DFT results

ScAuSn, (10-10) slab, ~8 Å thick, indexed on the ordered crystal's axes, outermost Au replaced by Pd by GGA-PBEsol => workfunction 4.57 eV
Ni2AlP(010) (P21/c), slab thickness = 8.2 Å by HSE => DOS near EF (about ±0.2 eV) 0.278 states/eV per atom
InAl2NP2(100) (I-4m2), slab thickness = 9.4 Å by HSE => E_surf 0.69 J/m²
Ag2CuVTe4 (P-42m), neutral Va(Cu), 32-atom supercell, referenced to the pure elements by LDA (remark: doubtful: it includes the strain energy of another functional's geometry) => E_f 0.70 eV
MgZrPdZn(110) (F-43m), slab thickness = 18.3 Å by r²SCAN+SOC => workfunction 3.90 eV
ZrSnTe4 (Imma) by r²SCAN => formation enthalpy -0.56 eV atom⁻¹
TiTa2W2Mo4(100) (C2/m), slab thickness = 19.2 Å by r²SCAN+SOC => E_surf 3.32 J/m²
Ti2Pt (I4/mmm) by PET-MAD-S 1.6 (machine-learned potential) => elastic tensor component C44 90.03 GPa, Poisson's ratio νH in the Hill approximation 0.311, isotropic aggregate VP 4.730 km/s, polycrystalline transverse sound velocity 2.475 km/s, elastic Debye temperature θD 328.1 K
TiNiPdSiGe (Imm2) by MS-PBEl => DOS near EF (about ±0.4 eV) 0.590 states/eV per atom
alpha-strontium cyanamide by HSE => lattice constant a 12.49 Å, b-axis lattice constant 3.975 Å, unit cell dimension c 5.406 Å; vs expt.: a = 12.41, b = 3.963, c = 5.389 Å (single crystal, single-crystal X-ray diffraction, on the paper's own axes)
BaSrAgSbO6 (I-4) by LAK (remark: doubtful: the cell and its end members may not have kept one structure) => E_mix (ref. Ba2AgSbO6 and Sr2AgSbO6, both I4/m) 5.398 meV atom⁻¹
Ca2Rh3Zn (R-3m), neutral Rh(Zn), 24-atom supercell, referenced to the pure elements by GGA-PBEsol => E_f 0.08 eV
La3In5 (Cmcm) by GGA-PBEsol => formation enthalpy -0.57 eV atom⁻¹
Sb2AsS2 (C2/m), sheet, 2 layers by r²SCAN+D3(BJ)+SOC => ionization energy 4.58 eV
MgSc2N(10-10) (P63/mmc), slab thickness = 13.9 Å by LDA (remark: doubtful: it includes the strain energy of another functional's geometry) => E_surf 1.59 J/m²
InAlSe2(010) (Cc), slab thickness = 13.0 Å by HSE => calculated smallest direct gap 1.995 eV
NaAgTeI6 (R3) by rVV10 => average electron effective mass 1.06 m_e
MgAlGaSe2Te2 (C2) by GGA-PBEsol => average electron effective mass 0.32 m_e
lithium strontium orthosilicate (Li2SrSiO4) (I-42m), neutral v(Li), 32-atom supercell, referenced to the pure elements by GGA-PBEsol => E_f 4.50 eV
La3LuO6 (Pm), N(O) (site 1 of 6), site fraction 1/18 by GGA-PBEsol (remark: doubtful: it relaxed to a cell whose proportions differ from the given one's by over 8%) => substitution energy E_sub 5.45 eV
VCo3Ga2 (P4/mmm), (101) surface, 10.4 Å film by HSE03 => DOS near EF (about ±0.2 eV) 0.365 states/eV per atom
Cu8Al, (100) slab, thickness ≈ 8 Å, indexed as {110} in the underlying cubic cell by GGA-PBEsol (remark: doubtful) => DOS near EF (about ±0.2 eV) 0.290 states/eV per atom
CsRbAuP (Ama2) by LDA (remark: doubtful: it includes the strain energy of another functional's geometry) => formation enthalpy -0.52 eV atom⁻¹
Al8P7As (Pm), Zn(Al) (site 7 of 8), site fraction 1/32 by r²SCAN+D3(BJ)-ATM => calculated max. energy gap near EF 1.715 eV, calculated electronic gap between occupied and empty levels 0.000 eV
Zr4NbZn5(110) (P4/mmm), slab thickness = 7.1 Å by r²SCAN+SOC (remark: doubtful: it includes the strain energy of another functional's geometry) => E_surf 1.79 J/m²
SbSeCl (R-3m), freestanding sheet, layer count 2 by HSE12+SOC => CBM depth below vacuum 4.36 eV
Co2PtNi2Al5(101) (P4/mmm), slab thickness = 8.3 Å by SevenNet-l3i5 (machine-learned potential) => E_surf 1.91 J/m²
LuZnSn2 (P4/nmm), (100) surface, 6.4 Å film by HSE => calculated bandgap 0.00 eV
InAl2AsSb2 (Imm2) by GGA-PBEsol => formation enthalpy -0.18 eV atom⁻¹
Mg2FeRh4Ge (P4/mmm), neutral v(Fe), periodic cell with 32 atoms by v2-sregTM => DOS near EF (about ±0.4 eV) 0.407 states/eV per atom, spin polarization near the Fermi level 4.34 %, total spin magnetic moment of the cell 13.29 μ_B, largest single-site spin moment (m_max) 3.316 μ_B
SnGe4Se2Te3 (R3m), Sb(Se) (site 1 of 2), site fraction 1/8 by r²SCAN => calculated electronic gap between occupied and empty levels 0.000 eV
Ni6ZnSn (P-6m2) by GGA-PBEsol => DOS near EF (about ±0.4 eV) 1.134 states/eV per atom, spin polarization near the Fermi level -18.06 %, largest single-site spin moment (m_max) 0.179 μ_B